Simulation summary

Calculations on Zn (zinc metal) (P-3m1) with r2SCAN yield a heat of formation of 0.01 eV/atom.
With PBE, we obtain for the (001) surface of K2Cu3Se3 (P4/nmm) an electron work function of 1.63 eV.
With r²SCAN+rVV10, we obtain for Ga3AlSb4 (P-43m) a net magnetic moment μ of 0.00 μ_B/atom.
With RPBE, we obtain for the (101) facet of Rh<sub>3</sub>CoP<sub>2</sub> (P-4m2) an energy of nitrogen adsorption with the revised Perdew–Burke–Ernzerhof (RPBE) functional of 1.18 eV, an energy of oxygen adsorption with the revised Perdew–Burke–Ernzerhof (RPBE) functional of 0.92 eV and a RPBE adsorption energy difference E<sub>ads</sub>(N) − E<sub>ads</sub>(O) of 0.26 eV.
With r²SCAN+rVV10, we obtain for the (0001) facet of Be<sub>2</sub>AsI (P-3m1) a semilocal IP of 2.59 eV and an EA (semi-local DFT) of 2.17 eV.
Calculations on Al<sub>2</sub>PdSc (Cmcm) with r2SCAN yield a heat of formation of -0.80 eV/atom.
Calculations on the (0001) facet of AlZnSbI (P-3m1) with r²SCAN+rVV10 yield a semilocal IP of 4.32 eV and an EA (semi-local DFT) of 3.38 eV.
With r2SCAN, we obtain for the (211) facet of Al<sub>12</sub>Mo (Im-3) an electron work function of 4.24 eV.
Calculations on Mg(ClO<sub>4</sub>)<sub>2</sub> (anhydrous magnesium perchlorate) (P2<sub>1</sub>/c) with r²SCAN+U, scaled to measurement yield a Mn²⁺ luminescence energy from r2SCAN+U of 1.98 eV.
With VASP and PySCF (embedded CASSCF), we obtain for K2SiF6:Mn⁴⁺ at 8 GPa a ⁴T_2 absorption energy of 2.762 eV, a Stokes shift of the ⁴T_2 state of 0.354 eV and an emission energy of 2.408 eV.
With r2SCAN, we obtain for La<sub>2</sub>C (R-3m) a volume of 28.0 A^3/atom.
Calculations on Cs<sub>2</sub>HfF<sub>6</sub> (caesium hexafluorohafnate) (P-3m1) with r²SCAN+rVV10 yield a heat of formation of -3.76 eV/atom.
With r²SCAN+rVV10, we obtain for anhydrite (CaSO4) (Cmcm) an E<sub>ST</sub>(h⁺) of 0.74 eV and a self-trapped hole level depth of 2.12 eV.
Calculations on interstitial H in Co2NiAl3 (Cmcm) with r2SCAN yield a binding energy for single-H insertion of -0.61 eV, a ΔV<sub>rel</sub>(H_i) of 3.6 Å3 and a net cell magnetic moment change ΔM for one added H atom of 0.66 μ_B.
Calculations on 10^17.8 cm⁻³ P-doped ZnTe from growth at 900 °C and anion share 0.35 with our DFT code (r²SCAN) (remark: an upper limit) yield a log10(compensating charge concentration [cm^-3]) of 12.
Calculations on WC-type ZrS (P-6m2) with r2SCAN yield a heat of formation of -1.86 eV/atom.
Calculations on 1.4 µm of AlGaAs2, doped to 1e15 cm⁻³ with VASP (PBE) yield a breakdown voltage (BV) of 44.1 V, a base-10 logarithm of the tunnel current density at breakdown of -9.78 A/cm² and an electron impact ionization threshold of 2.54 eV.
With PBE barriers and bonds in kinetic Monte Carlo, we obtain for the Cu overlayer formed on Rh(100) at T = 350 K and F = 0.1 ML s⁻¹ a common logarithm of the number of islands per square centimeter of 12.79 and a fraction of the seed layer still exposed at 1 ML of 7.24 %.
With r2SCAN, we obtain for Li<sub>13</sub>MgO<sub>10</sub>P (P-4) a net magnetic moment μ of 0.00 μ_B/atom.
With HSE06, we obtain for ZnO (zinc monoxide) a calculated E<sub>g</sub>^dir of 2.53 eV. In experiments on it, the band gap is 3.44 eV.
With our DFT code (r²SCAN), we obtain for sodium-doped CuGaO<sub>2</sub> with a dopant concentration of 10^18 cm⁻³, annealed at 400 °C after growth at 900 °C, an anion share of 1, a copper share of 0 and a hydrogen partial pressure of 10^−2 bar (remark: hydrogen from H2 or its compound with the anion, whichever gives it the lower chemical potential) a common logarithm of the number of holes per cubic centimeter of 19.69, a log10 of the solid solubility limit in atoms/cm³ of 20.13 and a supersaturation (μ − μ<sub>sat</sub>) of -0.503 eV.
Calculations on Ni<sub>5</sub>GeTe<sub>2</sub> (I4/mmm) with r²SCAN+rVV10 (remark: the magnetic order is undecided) yield a maximum local magnetic moment of 0.17 μ_B, a saturation magnetisation μ_0M_s of 0.00 T, an unsigned degree of spin polarisation at E<sub>F</sub> of 0.0 % and a FM stabilisation energy against the most favourable competing order of -1 meV per magnetic atom.
Calculations on the (0001) facet of La<sub>3</sub>KP<sub>2</sub>Te<sub>2</sub> (R-3m) with r²SCAN+rVV10 yield an ionization potential of 2.01 eV.
Calculations on Li<sub>6</sub>S<sub>3</sub>O<sub>8</sub> (C2) with r2SCAN yield a volume of 12.5 A^3/atom.
With r2SCAN, we obtain for Ta4Hg2C3 (P-3m1) a net magnetic moment μ of 0.00 μ_B/atom.
Calculations on Mg<sub>2</sub>GeSe<sub>4</sub> (I-4) with r²SCAN+rVV10 yield a net magnetic moment μ of 0.00 μ_B/atom.
With r²SCAN+D4, we obtain for Ge<sub>2</sub>SeS (Pmc2<sub>1</sub>) a calculated band gap E<sub>g</sub> of 1.27 eV. Measurements on Ge2SeS (alloy, Pnma) find a band gap of 1.28 eV (optical absorption).
With r2SCAN, we obtain for NaInO<sub>2</sub> (sodium indate) (R-3m) a heat of formation of -1.89 eV/atom.
With r²SCAN+U, scaled to measurement, we obtain for monoclinic lithium zirconium oxide a Mn⁴⁺ ²E emission energy (r2SCAN+U) of 1.83 eV.
With r2SCAN, we obtain for TiZr<sub>2</sub>HgS<sub>6</sub> (R-3m) a heat of formation of -1.48 eV/atom.
With r2SCAN, we obtain for Zr<sub>12</sub>P<sub>13</sub>Se<sub>11</sub> (Pmm2) a bulk modulus B of 43 GPa.
With Quantum ESPRESSO (PBE, charged gate), we obtain for H/Si<sub>4</sub>/Cl (ε = +1%, p<sub>2D</sub> = 1.65×10¹³ cm⁻²) a gate bias of -1.50 V and a capacitance equivalent thickness of 1.78 nm.